DFT results

At the PET-OMat-S (machine-learned potential) level, an isolated sheet of Mg2SnBr6 (biaxial in-plane strain ε = +1.6%) shows a strain energy per atom of 2.482 meV/atom and an avg. in-plane σ_2D (tension > 0) of 0.506 N/m.
At the r²SCAN+rVV10 level, TiMo2TaO8 (space group Pmm2, orthorhombic) shows a crystal density of 6.613 g/cm^3, an average nearest-neighbor distance of 2.017 Å, a cell parameter a of 2.851 Å, a b-axis lattice constant of 9.667 Å, a c of 4.999 Å and a ⟨d⟩ from the O site to its 3 NNs of 2.028 Å.
According to GGA-PBEsol, InGa2Al3As6 (space group Pm) (+4.5% shear strain between [010] and [001]) has an average nearest-neighbor distance of 2.466 Å, a minimum distance from In to its nearest neighbors of 2.570 Å and a longest In–X distance (X = first-shell neighbor) of 2.608 Å.
According to HSE06, InGaSSe (space group P-6m2, hexagonal) has a calculated energy band gap of 1.6 eV.
At the GGA-PBEsol level, TiHfO4 (space group F-43m) (-0.5% biaxial strain in the (001) plane) shows a volume of 27 Å3/atom.
At the GGA-PBE level, MgCdZnO3 (space group P3m1) shows an E_form of -1.7 eV/atom.
According to PET-OMat-S (machine-learned potential), hcp Ag (space group P63/mmc) (-1.2% biaxial strain in the (10-10) plane) (remark: without LO-TO splitting) has a highest phonon wavenumber at q = 0 (without LO–TO splitting) of 164 cm^-1.
At the GGA-PBEsol level, Ruddlesden-Popper Sr2TiO4 (space group I4/mmm, tetragonal) (under biaxial strain of +2% in the (110) plane) shows a strain energy per atom of 8.330 meV/atom and a mean in-plane stress (negative in compression) of 5.003 GPa.
According to GGA-PBEsol, B2 LaMg (space group Pm-3m) (+1% biaxial strain in the (110) plane) has a volume of 30 Å3/atom. Experimentally, unstrained LaMg (Pm-3m) has a volume of 31.05 Å³/atom (diffraction).
At the PET-OMat-S (machine-learned potential) level, LiMgSb (space group P4/nmm, tetragonal) (remark: without LO-TO splitting) shows a highest phonon wavenumber at q = 0 (without LO–TO splitting) of 350 cm^-1.
According to PBE+D3(BJ), In3GaSe4 (space group Pm) (-1.2% uniaxial strain along [100]) has a calculated direct band gap of 0.398 eV.
At the GGA-PBE level, Cu2GaAlTe4 (space group I-4) (+0.5% biaxial strain in the (001) plane) shows a volume of 29 Å3/atom.
According to AM05+SOC, Hf5C2N3 (space group R-3m, rhombohedral) has an electronic DOS in a window of about ±0.2 eV centered on the Fermi energy of 0.229 states/eV per atom.
At the rigid-ion Morse (force field) level, Sr2ZrTiO6 (space group P4/mmm, tetragonal) shows a shear modulus (VRH average) of 97.39 GPa, a modulus of elasticity (Hill average) of 246.2 GPa, a C11 of 309.0 GPa, a C12 of 117.4 GPa, a C13 of 94.98 GPa and a C33 of 333.8 GPa.
According to GGA-PBE, Ge (space group Ia-3, cubic) has a volume of 22 Å3/atom. As measured, Ge (Fd-3m) has a volume of 22.63 Å³/atom (298 K, diffraction).
At the HSE06 level, ZnCdCuO3 (space group P4mm, tetragonal) (remark: doubtful: a missing or small moment may come from starting with too little spin, or none) shows a calculated energy band gap of 0.0 eV.
At the GGA-PBEsol level, GeTiO4 (space group P321, trigonal) shows a calculated direct band gap of 3.615 eV.
At the GW (G0W0@PBE) level, K3Sb (space group Fm-3m, cubic) (pressure: 2 GPa) shows a calculated direct band gap of 2.645 eV. Experiment gives K3Sb (hexagonal, P63/mmc) a band gap of 1.1 eV (n-type photocathode).
According to PBE0, Pb3HfTiO7 (space group I4mm) has a calculated energy band gap of 3.4 eV.
At the HSE06 level, BAlSbAs (space group Cm, monoclinic) shows a calculated energy band gap of 0.4 eV.
At the LDA level, Zr2Ni (space group I4/mcm) (-1.2% biaxial strain in the (001) plane) shows a cell parameter a of 6.291 Å, a c of 5.159 Å, a crystal density of 7.844 g/cm^3, an average nearest-neighbor distance of 2.650 Å, a minimum distance from Zr to its nearest neighbors of 2.685 Å and a longest Zr–X distance (X = first-shell neighbor) of 3.330 Å. When unstrained Zr2Ni (I4/mcm) is measured, the density is 7.234 g/cm³ (single crystal, 293 K). When unstrained Zr2Ni (CuAl2 type, I4/mcm) is measured, a = 6.47, c = 5.24 Å (X-ray diffraction).
According to HSE03, Al4HfTiO10 (space group Amm2, orthorhombic) has a calculated direct band gap of 4.659 eV.
According to GGA-PBEsol, GaAl3O6 (space group R-3) (remark: doubtful) has a direction-averaged hole mass m_h (harmonic mean) of 1.942 mₑ.
According to LDA, ScB3N4 (space group Imm2) has an electronic DOS in a window of about ±0.2 eV centered on the Fermi energy of 0.189 states/eV per atom.
According to LDA, ordered WS0.5Se1.5 (space group P3m1, trigonal) (uniaxially strained by -1.5% along [1-100]) (remark: doubtful) has an electron effective mass of 0.43 mₑ.
At the GGA-PBEsol level, W5GeSi2 (space group Ima2) shows a longest W–X distance (X = first-shell neighbor) of 3.250 Å.
According to GGA-PBE, GaYBN3 (space group P3m1, trigonal) has a direction-averaged hole mass m_h (harmonic mean) of 0.615 mₑ.
At the rVV10 level, CuH4CoO4 (space group P-1, triclinic) shows a max. atomic spin moment m_s of 2.549 Bohr magnetons.
At the GFN1-xTB (tight binding) level, TaWMo2Se8 (space group Pmm2, orthorhombic) (under biaxial strain of -2.4% in the (010) plane) shows an electronic DOS in a window of about ±0.4 eV centered on the Fermi energy of 0.325 states/eV per atom, a strain energy per atom of 12.73 meV/atom and a mean in-plane stress (negative in compression) of -4.541 GPa.
According to LDA, tetragonal CsO2 (pressure: 2 GPa) has a lowest ω_opt(Γ) (< 0 if imaginary) of 182.4 cm^-1.
According to GGA-PBEsol, TiTaC2 (space group R-3m, rhombohedral) has a volume of 10 Å3/atom.
At the GGA-PBE level, Na2SeO4 (space group Fddd, orthorhombic) shows a volume of 15 Å3/atom. Experiment gives it a volume of 13.94 Å³/atom (diffraction).